First-principles data

With PBE+D3(BJ)-ATM, we obtain for Cu3NbSe3S (R3m) (+2% biaxial strain in the (11-20) plane) a volume of 22 Å³/atom.

Calculations on GaCu₃Ni₃Ta (Pmmm) (at p = 4 GPa) with optB88-vdW yield a volume of 12 Å³/atom.

With PBEsol, we obtain for Al₆VZr (P4/mmm) a volume of 16 Å³/atom.

Calculations on AlGa₄NSb₄ (Cm) with PET-MAD-S 1.6 (machine-learned potential) yield a volume of 25 Å³/atom.

With PBE, we obtain for V2Mn3Ga3 (P63/mcm) a volume of 15 Å³/atom.

Calculations on SnTiO₄ (C2) with SevenNet-0 (machine-learned potential) yield a volume of 24 Å³/atom.

Calculations on InBPAs (R3m) with PBEsol yield a volume of 19 Å³/atom.

Calculations on SrSb2Cr2O8 (R-3) with PBE+U yield a volume of 14 Å³/atom.

With MACE-MPA-0 (machine-learned potential), we obtain for Mo4GaAlC2 (P-6m2) a volume of 13 Å³/atom.

In experiments on unstrained AuCu (P4/mmm), the volume is 14.39 Å³/atom (diffraction). Calculations on L10 AuCu (P4/mmm) (-0.5% biaxial strain in the (001) plane) with PBEsol yield a volume of 14 Å³/atom.

Calculations on AlW₂N₃ (Immm) with PBEsol yield a volume of 9 Å³/atom.

With PBE+D3(BJ), we obtain for AgAuO₈Br₂ (R3m) a volume of 26 Å³/atom.